| Crystal | Space group | System | Functional | Remark | Calculated VBM–CBM gap [eV] | lab value |
|---|---|---|---|---|---|---|
| Ti6PtAu | #200 | at the lattice parameters of Ti6PtIn | HSE06 hybrid DFT | - | 0.0 | - |
| Be3ZnSe4 | P-43m | at 10 GPa | vdW-DF3-opt1 | - | 2.5 | - |
| MgMnNi4Au2N2 | #139 | - | r²SCAN+SOC | not the ground state | 0.0 | - |
| CaAu4Sb2 | R-3m | - | N12-SX | - | 0.0 | - |
| Lu2Cu2S2TeSe | Cm | - | DD-RSH-CAM | - | 1.9 | - |
| WSiGe | P3212 | - | BEEF-vdW | - | 0.0 | - |
| TiSn2Se6 | #12 | - | HSE06 hybrid DFT | doubtful | 0.5 | - |
| Cd2Hg3Se5 | R3m | - | HISS | - | 0.7 | - |
| Hf5Si | R32 | on the lattice of Ti5Si | HSE06 hybrid DFT | - | 0.0 | - |
| ordered Ta5Mo0.5W0.5 | #2 | - | HSE06 hybrid DFT | - | 0.0 | - |
| Cs2NaLiTe2 | #115 | - | HSE06 hybrid DFT | - | 2.9 | - |
| Pb3Se2Te | P21/m | - | r2SCAN meta-GGA | - | 0.8 | - |
| TaNb2Mo2Rh | #107 | 12 GPa | HSE06 hybrid DFT | - | 0.0 | - |
| BaIn2Te3Se | #5 | - | r2SCAN meta-GGA | - | 1.5 | - |
| monoclinic barium bismuthate | #12 | - | HSE06 hybrid DFT | - | 0.7 | - |
| CuBS2 | I-42d | -1% uniaxial strain along [110] | HSE06 hybrid DFT | - | 2.8 | unstrained CuBS2 (I-42d): band gap 3.61 eV (powder, UV-Vis diffuse reflectance) |
| L10 PdZn | #123 | - | HSE06 hybrid DFT | - | 0.0 | - |
| ordered Zr0.5Ti0.5As | #186 | - | r²SCAN+D3(BJ) | - | 0.0 | - |
| CuHg2InTe4 | #8 | - | HISS | - | 0.8 | - |
| ilmenite-type LiAsO3 | R-3 | - | DD-RSH-CAM | - | 7.7 | - |
| Rb2LiIrI2Br4 | #12 | - | DFT-LDA | - | 1.4 | - |
| ordered Ga0.375Al0.625P | #156 | - | GLLB-SC | - | 2.6 | - |
| MgCdSSe | P3m1 | at 2 GPa | r2SCAN meta-GGA | - | 1.8 | - |
| NaHTe | P21/m | - | HSE06 hybrid DFT | - | 3.0 | - |